According to GGA-PBEsol, Ti4NbN5 (space group #71) has a volume of 9.6 Å³ per atom.
At the r²SCAN level, Ba2N (space group R-3m) shows a volume of 35.4 Å³ per atom. Experimentally, it has a volume of 35.03 Å³/atom (293 K, diffraction).
According to r²SCAN, Hf2Zr2TaNbN6 (space group #38) has a volume of 11.5 Å³ per atom.
According to PBE+D3(BJ), Hg4SeTe3 (space group Fmm2) has a volume of 32.7 Å³ per atom.
At the SevenNet-l3i5 (machine-learned potential) level, InAlZnO4 (space group #8) shows a volume of 11.6 Å³ per atom.
According to PBE+D3(BJ), Zn2Cl3Br (space group P3m1) has a volume of 22.3 Å³ per atom.
According to PET-OMat-S (machine-learned potential), FePtSi2 (space group #4) has a volume of 12.7 Å³ per atom.
At the rev-vdW-DF2 level, orthorhombic GeSe shows a volume of 23.6 Å³ per atom. In the lab, GeSe (Pnma) shows a volume of 22.57 Å³/atom (diffraction).
At the r²SCAN level, Cd2ZnS3 (space group #5) shows a volume of 23.3 Å³ per atom.
According to Stillinger-Weber (force field), Cd6Te3S2Se (space group #8) has a volume of 29.6 Å³ per atom.
According to r²SCAN, TaPO5 (space group #15) has a volume of 12.7 Å³ per atom. Experiment gives TaPO5 (P21/c) a volume of 14.08 Å³/atom (diffraction).
At the MEAM (force field) level, FeCoNi (space group I4mm) shows a volume of 11.3 Å³ per atom.
According to PET-OMat-S (machine-learned potential), ZrP2 (space group #62) has a volume of 16.8 Å³ per atom. When it is measured, the volume is 16.69 Å³/atom (diffraction).
At the GGA-PBEsol level, MgTa2O6 (space group #136) shows a volume of 11.3 Å³ per atom. Experiment gives it a volume of 11.38 Å³/atom (diffraction).
According to PET-OMat-S (machine-learned potential), Mg3CdMn2O6 (space group Cm) has a volume of 13.6 Å³ per atom.
At the GGA-PBE level, rocksalt NaCl (space group #225) shows a volume of 22.9 Å³ per atom. When it is measured, the volume is 21.99 Å³/atom (293 K, diffraction).
According to GGA-PBEsol, InGa2AlO6 (space group #146) has a volume of 10.2 Å³ per atom.
According to Buckingham (force field), TiO2-II (space group #60) has a volume of 10.0 Å³ per atom. As measured, TiO2 (P42/mnm) has a volume of 10.38 Å³/atom (diffraction).
At the AM05 level, ordered Hf0.25Zr0.75O2 (space group #12) shows a volume of 12.7 Å³ per atom.
According to PET-OMAD-S (machine-learned potential), zinc-blende GaN (space group F-43m) has a volume of 11.4 Å³ per atom. In experiments on GaN (P63mc), the volume is 11.52 Å³/atom (diffraction).
According to LDA, In2AlGaS6 (space group #146) has a volume of 19.3 Å³ per atom.
At the GGA-PBEsol level, PdSe (space group #194) shows a volume of 17.9 Å³ per atom. As measured, PdSe (P42/mbc) has a volume of 19.50 Å³/atom (153 K, diffraction).
At the rev-vdW-DF2 level, GeBiSbTe4 (space group #160) shows a volume of 31.8 Å³ per atom.
According to PBE+D3(BJ), HfZrS2Se2 (space group #12) has a volume of 23.1 Å³ per atom.
At the r²SCAN level, Sn3O4 (space group #135) shows a volume of 16.7 Å³ per atom.
At the SevenNet-l3i5 (machine-learned potential) level, Nb2Cr2CN (space group P4mm) shows a volume of 11.6 Å³ per atom.
At the PET-MAD-S 1.6 (machine-learned potential) level, ordered In0.5Ga0.5Sb (space group #156) shows a volume of 32.0 Å³ per atom.
At the PET-OMat-S (machine-learned potential) level, diamond (C) shows a volume of 5.7 Å³ per atom. When it is measured, the volume is 5.67 Å³/atom (323 K, diffraction).
At the rev-vdW-DF2 level, AlN (space group #187) shows a volume of 11.9 Å³ per atom. In the lab, AlN (P63mc) shows a volume of 10.43 Å³/atom (diffraction).
According to SevenNet-l3i5 (machine-learned potential), Pt4Au (space group #12) has a volume of 16.2 Å³ per atom.
According to GGA-PBEsol, 1T-NiTe2 (space group P-3m1) has a volume of 22.4 Å³ per atom. In experiments on it, the volume is 22.94 Å³/atom (diffraction).
According to r²SCAN, beta-GaAlO3 (space group C2/m) has a volume of 10.0 Å³ per atom.